## cubic Al6CuTi (space group Fm-3m)
HSE06 results
ν_VRH: 0.254
polycrystalline longitudinal sound velocity: 7.166 km/s
polycrystalline shear wave velocity: 4.117 km/s
elastic Debye temperature θD: 548.5 K

## cubic BeTe (space group F-43m), +4.5% shear, axes [110] and [001]
PBEsol results
lowest Γ-point phonon frequency excluding acoustic modes (imaginary reported as negative): 456.7 1/cm
average electronic part of the relative permittivity: 7.556
zero-frequency electronic refractive index (directional average): 2.749
lab value: unstrained BeTe (F-43m): electronic permittivity 6.9, refractive index 2.65 (at 589 nm)

## cubic Al2IrPt (space group Fm-3m)
PBEsol results
volume per atom: 13.9 Å^3/atom

## orthorhombic Bi2Ba2O7 (space group Imma)
vdW-DF-cx results
remark: doubtful: it includes the strain energy of another functional's geometry
E_f: -1.83 eV atom⁻¹

## cubic GeSb (space group Fm-3m), same cell size and shape as AuSb
HSE06 results
remark: doubtful
Fermi-surface average of vF: 15.37 10⁵ m/s

## tetragonal GaInCuNaTe4 (space group I-4)
r2SCAN results
volume per atom: 32.2 Å^3/atom

## C15 Laves phase V2Ta
PBEsol results
near-Fermi-level density of states (DOS, window half-width ≈ 0.4 eV): 1.312 states/eV per atom

## tetragonal Mo7W (space group I4/mmm)
PET-OMat-S (machine-learned potential) results
lowest Γ-point phonon frequency excluding acoustic modes (imaginary reported as negative): 132.0 1/cm